| Crystal | Symmetry | Case | Method | Computed band gap [eV] | observed |
|---|---|---|---|---|---|
| ordered Sc0.5In0.25Ga0.25N | P2/m | +2.4% equibiaxial strain in (001), other strain components zero | HSE | 2.6 | - |
| lithium cadmium aluminum sulfide LiCd2AlS4 | I-42m | - | DD-RSH-CAM | 4.1 | - |
| Na3BrF2 | P-3m1 | - | HSE | 3.9 | - |
| HfVW2 | Cmmm | - | LDA | 0.0 | - |
| MgCd2ZnSe4 | P3m1 | - | r2SCAN+rVV10 | 1.4 | - |
| cuprite cuprous oxide | - | +1.5% uniaxial strain parallel to [110] | HSE | 2.1 | unstrained Cu2O (cuprite, Pn-3m): band gap = 2.17 eV |
| In2Ga3N2As3 | Imm2 | - | HSEsol | 0.0 | - |
| ScMgNO | P4/mmm | +1.2% uniaxial strain parallel to [001] | WC | 0.8 | - |
| MgHgS2 | R3m | at 1 GPa | HSE | 1.7 | - |
| Sr2MgP2 | Cmc21 | - | HSE | 2.0 | - |
| ordered Mg0.6Zn0.4O | I4/mmm | at 6 GPa | HSE | 4.2 | - |
| SrBaAsCl | R3m | - | HSE | 1.9 | - |
| K2Ag2TiS4 | C222 | - | HSE | 2.5 | - |
| LaPdSn | P-62m | +4.5% uniaxial strain along [11-20] | WC | 0.0 | - |
| hafnium gallium oxide Hf2GaO | Cm | - | HISS | 0.0 | - |
| cesium potassium sulfide CsKS | P4_2/mmc | constrained to the CsRbS lattice | M08-SO | 3.6 | - |
| TaIr2Ga intermetallic | I4/mmm | - | HSE | 0.0 | - |
| pyrochlore Zr2Lu2O7 | Fd-3m | - | HSE | 4.0 | - |
| ZnS | P3m1 | +1.6% biaxial strain in the (0001) plane | HISS | 3.8 | unstrained ZnS (zinc blende, F-43m): band gap = 3.68 eV (direct, bulk) |
| MgB2SiO6 | R-3 | - | HSE | 7.9 | - |
| AgBS2 | P2_1 | - | HSE | 2.1 | - |
| In2GaBP4 | Pm | - | HSE | 1.1 | - |
| ScPd2Ag | P4/mmm | - | r²SCAN | 0.0 | - |
| Ag2InBiCl6 | R3 | - | HSE | 3.7 | - |